Simulation summary

Q: What does DFT-PBEsol give for ordered Sc$_{0.25}$Ga$_{0.25}$Al$_{0.5}$N in Pmm2?
A: The lattice constant a is 4.257 Å, the cell parameter along the b axis is 4.259 Å and the unit cell dimension c is 8.313 Å.

Task: estimate the DFT-PBEsol result for MnP-type platinum monosilicide.
Answer: lattice constant a 5.585 Å, cell parameter along the b axis 3.607 Å, unit cell dimension c 5.913 Å, density 12.44 g cm⁻³, avg. NN distance r$_{NN}$ 2.422 Å and smallest interatomic separation 2.422 Å
In the lab, it shows a = 5.93 Å (oP8, on the paper's own axes) and a density of 12.394 g/cm³ (MnP type, X-ray density).

Task: estimate the DFT-r2SCAN result for N substituting for C (site 5 of 5) in MoSi4C5 in P3m1 (20% N).
Answer: lattice constant a 3.047 Å, unit cell dimension c 13.20 Å, mean distance between the dopant and its 4 nearest neighbours 2.024 Å and ΔV/V (per-atom volumes) -2.369 %

Q: What does DFT-PBEsol give for diaspore (HAlO2) in Pnma?
A: The lattice constant a is 9.411 Å, the cell parameter along the b axis is 2.847 Å, the unit cell dimension c is 4.361 Å, the density is 3.410 g cm⁻³, the avg. NN distance r$_{NN}$ is 1.368 Å and the smallest interatomic separation is 1.038 Å.
As measured, it has a = 9.425, b = 2.845, c = 4.401 Å (diffraction, on the paper's own axes) and a density of 3.4 g/cm³ (diaspore).

Q: What does DFT-PBE give for an isolated sheet of ordered Sn$_{0.5}$Si$_{0.5}$STe$_{0.5}$Se$_{0.5}$?
A: The lattice constant a is 3.481 Å, the cell parameter along the b axis is 6.639 Å, the avg. NN distance r$_{NN}$ is 2.483 Å, the thickness excluding van der Waals radii is 3.333 Å, the mean separation ⟨d⟩ between selenium and its 3 closest neighbors is 2.566 Å and the mean separation ⟨d⟩ between tellurium and its 3 closest neighbors is 2.916 Å.

Task: estimate the DFT-PBE result for a Fe-on-Ga substitution (next to 3 As and 1 P) in Ga$_{6}$P$_{3}$As$_{2}$Sb in P3m1 (16.7% Fe).
Answer: lattice constant a 3.977 Å, unit cell dimension c 19.87 Å, mean distance between the dopant and its 4 nearest neighbours 2.391 Å and ΔV/V (per-atom volumes) -2.444 %

Task: estimate the DFT-r2SCAN result for ilmenite-type calcium metastannate.
Answer: lattice constant a 5.516 Å, unit cell dimension c 15.34 Å, density 5.099 g cm⁻³, avg. NN distance r$_{NN}$ 2.107 Å and mean separation ⟨d⟩ between calcium and its 6 closest neighbors 2.379 Å
In the lab, it shows a = 5.487, c = 15.287 Å (diffraction). In the lab, CaSnO3 (perovskite type, Pnma) shows a density of 5.572 g/cm³ (X-ray cell volume).

Task: estimate the DFT-r2SCAN result for a Zr-on-Hf substitution in Hf$_{2}$SiAs$_{3}$ in P$\bar{4}$m2 (25% Zr).
Answer: lattice constant a 3.650 Å, unit cell dimension c 8.196 Å, mean distance between the dopant and its 9 nearest neighbours 2.813 Å and ΔV/V (per-atom volumes) 0.828 %